First-principles data

Formula; Space group; Case; experimental value; Method; Volume [Å³/atom]
AlBN₂; Pmn2₁; (001) biaxial strain, ε = -0.5%; -; PET-MAD-S 1.6+D3(BJ) (machine-learned potential); 7.9
MgYAlSn₂; P3m1; -; -; r2SCAN+SOC; 26.2
BaAl5; P6/mmm; -; -; PBEsol; 22.3
RbKTl2Br3Cl; Pm; -; -; LDA; 33.2
Ta₂WIr; Fm3̄m; -; -; LDA+SOC; 15.9
VGe2W3; P4/mmm; -; -; AM05; 14.7
La₂O₃; P3̄m1; at 8 GPa; La2O3 (Ia-3) at ambient pressure: volume 18.62 Å³/atom (diffraction); r2SCAN; 15.4
AuCu; P-6m2; -; AuCu (P4/mmm): volume 14.39 Å³/atom (diffraction); LDA; 14.3
TaIr; I41/amd; -; TaIr (Pmma): volume 15.47 Å³/atom (diffraction); PET-OMAD-S (machine-learned potential); 15.7
L12 TiNi₃; Pm3̄m; -; TiNi3 (P63/mmc): volume 11.67 Å³/atom (diffraction); MACE-MPA-0 (machine-learned potential); 11.8
SrInFeF₆; P3m1; -; -; r2SCAN+rVV10; 13.5
ScZrP2; P4/mmm; -; -; HSE06; 18.3
PdAuIn₂; P4/mmm; -; -; LDA; 17.8
CaZnOS; P6₃mc; ε_[112̄0] = +0.75%, uniaxial; -; LDA; 16.4
GaTaO₄; Cmmm; ε_[010] = +2%, uniaxial; -; SevenNet-l3i5 (machine-learned potential); 11.5
ordered Ba₀.₇₅Ca₀.₂₅Te; Cmmm; (001) biaxial strain, ε = -1%; -; r2SCAN; 40.6
LiLuS₂; P3̄m1; -; -; WC; 19.1
LiNbO₃; P1̄; -; LiNbO3 (R3c): volume 10.63 Å³/atom (293 K, diffraction); r2SCAN; 12.3
Rb₂PdCd₂Cl₈; C2/m; -; -; r2SCAN; 26.9
ordered Cd₀.₅Zn₀.₅Se₀.₅Te₀.₅; R3m; (101̄0) biaxial strain, ε = -0.8%; -; PET-OMAD-S (machine-learned potential); 27.8
Ba₂YAlO₅; Imma; -; -; MACE-MPA-0 (machine-learned potential); 16.7
Ca₂Rh₃Zn; R3̄m; -; -; r2SCAN+D3(BJ); 17.3
Ba₂ZnNAs; P2₁/m; -; -; PET-OMat-S (machine-learned potential); 27.0
InGa₂N₃; P3m1; (0001) biaxial strain, ε = +1.2%; -; r2SCAN; 13.0
K2TeBr4I2; I4/m; +3% biaxial strain in the (001) plane; -; PET-MAD-S 1.6 (machine-learned potential); 38.3
MgSn4Se5; R-3m; +1% biaxial strain in the (0001) plane; -; PBEsol; 25.5
TiTaGe2; Pmmm; -; -; SG4; 16.0
NaNiO₂; P2₁/c; -; NaNiO2 (C2/m): volume 9.98 Å³/atom (diffraction); PET-OMat-S (machine-learned potential); 10.2
ordered Cd₀.₇₅Hg₀.₂₅SbAs₀.₂₅P₀.₇₅; Cm; -; -; r2SCAN; 24.2
In₆NP₄As; P3m1; at 1 GPa; -; r2SCAN; 24.1
K₃Mg₂BiO₆; C2/m; -; -; HSE06; 13.6
KGaSnS₄; I4̄; (001) biaxial strain, ε = -1.5%; -; r2SCAN; 28.1